HSE06 predicts that SnCdZn₂Pd₄ in No. 123 has an enthalpy of formation of -0.64 eV atom⁻¹.
PBEsol predicts that Ba2MnZn2As2O2 in I4/mmm (+0.5% biaxial strain in the (001) plane) has an average volume per atom of 18.5 Å³/atom.
vdW-DF gives Ti₃RuCN in No. 38 (on the lattice of HfTi3CN) an electronic density of states near the Fermi level (within about 0.2 eV) of 0.669 states/eV per atom.
r2SCAN+SOC gives Ga₂Au₂Ba in No. 139 an electronic density of states near the Fermi level (within about 0.2 eV) of 0.531 states/eV per atom.
TM gives SnSrC in No. 129 (on the lattice of SrSnN) an electronic density of states near the Fermi level (within about 0.2 eV) of 0.373 states/eV per atom.
r2SCAN gives Re₄TiSc in No. 216 an enthalpy of formation of -0.28 eV atom⁻¹.
MVS predicts that Ge₃S₂Se₄ in No. 156 has a calculated minimum direct band gap of 0.833 eV.
r2SCAN+D3(BJ) predicts that GaInSc₂S₆ in No. 6 (remark: doubtful) has an electron effective mass m* of 0.70 m₀.
r2SCAN gives W3Al4 in I4/mmm (on the lattice of W3Si4) an electronic density of states near the Fermi level (within about 0.2 eV) of 0.621 states/eV per atom.
r2SCAN predicts that MoWBa₂O₈ in No. 82 (remark: doubtful) has a harmonic average of the effective mass of holes over crystal directions of 3.216 m₀.
PBEsol gives SnLa₂BaO₆ in No. 146 (-3% uniaxial strain along [0001]) an εs of 18.6.
LDA gives Ti₂NAs in No. 160 an average volume per atom of 12.3 Å³/atom.
PBEsol gives AuScBa₂O₆ in No. 225 a calculated minimum direct band gap of 1.420 eV.
r2SCAN gives Pt5Pd in P4/mmm a c-axis resistivity–mean free path product of 5.118 10⁻¹⁶ Ω m².
HISS predicts that kagome FeGe (-3% biaxial strain in the (10-10) plane) has an electronic density of states near the Fermi level (within about 0.2 eV) of 0.243 states/eV per atom, a degree of spin polarisation around EF of 2.49 % and a largest local magnetic moment (spin contribution) of 2.894 Bohr magnetons. Experiment gives unstrained FeGe (B35-type hexagonal kagome (CoSn type), P6/mmm) an ordered moment of 1.5 μB (single crystal, for Fe, neutron scattering).
GLLB-SC gives B₂CSe in No. 122 (on the lattice of B2CS) a calculated band-gap energy of 1.33 eV.
PBEsol+DMFT predicts that AgNi₃ in No. 12 has a calculated band-gap energy of 0.00 eV.
HSE06 predicts that TiZrHfBa₃O₉ in No. 156 (+1% biaxial strain in the (0001) plane) (remark: without LO-TO splitting) has a highest-frequency Γ mode without LO–TO splitting of 782 cm-1.
vdW-DF2 predicts that VZrBr₆ in No. 162 has an average volume per atom of 32.8 Å³/atom.
r2SCAN gives Cs2Rb3LiF6 in C2 an average volume per atom of 22.6 Å³/atom.
r2SCAN gives eta-Sn₄Au in No. 68 (remark: without LO-TO splitting) a highest-frequency Γ mode without LO–TO splitting of 136 cm-1.
r2SCAN predicts that Te₃SeO₈ in No. 5 has a D_calc of 5.498 g/cm³, an avg. NN distance rNN of 1.833 Å, a lattice parameter a of 6.786 Å, a lattice constant b of 6.933 Å, a c-axis length of 7.572 Å and a conventional unit-cell parameter β of 90.73 °.
PBEsol gives CdCu4O5 in I-4m2 (remark: without LO-TO splitting) a highest-frequency Γ mode without LO–TO splitting of 452 cm-1.
SG4 predicts that MoPt2-type VPt2 in Immm (-0.75% biaxial strain in the (010) plane) has a minimum optical phonon frequency ω_min at the Γ point (imaginary modes negative) of 112.4 cm-1.
GW (G₀W₀@PBE) predicts that HBr phase III in No. 36 (at 0.5 GPa) has a calculated minimum direct band gap of 7.274 eV.
PET-OMat-S (machine-learned potential) gives MgCdSnS3 in P3m1 an average volume per atom of 21.3 Å³/atom.
HSE06 gives RaLi₄Sb₂ in No. 166 (+1% biaxial strain in the (0001) plane) a lattice parameter a of 4.837 Å, a c-axis length of 26.83 Å, a D_calc of 4.557 g/cm³, an avg. NN distance rNN of 2.937 Å, a shortest Sb nearest-neighbour distance of 2.811 Å and a largest Sb–ligand distance in the first coordination shell of 3.058 Å.
PBEsol predicts that Cu₄AgRh in No. 216 has a calculated band-gap energy of 0.00 eV.
rVV10 predicts that ZrSnPtS4Se2 in Cm has a GH of 12.19 GPa, a Hill Young's modulus EH of 32.62 GPa, a Γ-point frequency of the computational cell's topmost phonon branch of 346.1 cm-1 and a Hill-averaged Poisson ratio of 0.338.
HSE06 gives In₂Ag₂SeTe₃ in No. 5 a lattice parameter a of 14.06 Å, a lattice constant b of 6.466 Å, a c-axis length of 6.420 Å, a D_calc of 5.766 g/cm³, an avg. NN distance rNN of 2.710 Å and a conventional unit-cell parameter β of 116.5 °.
r2SCAN predicts that tetragonal perovskite TiBaO₃ (-1.6% biaxial strain in the (110) plane) has a calculated minimum direct band gap of 2.527 eV. When unstrained TiBaO3 (P4mm) is measured, the smallest direct gap is 3.05 eV (298 K, optical absorption).
PBEsol gives TaCu2Al3 in P4/mmm (on the lattice of TaCu2Zn3) a calculated band-gap energy of 0.00 eV.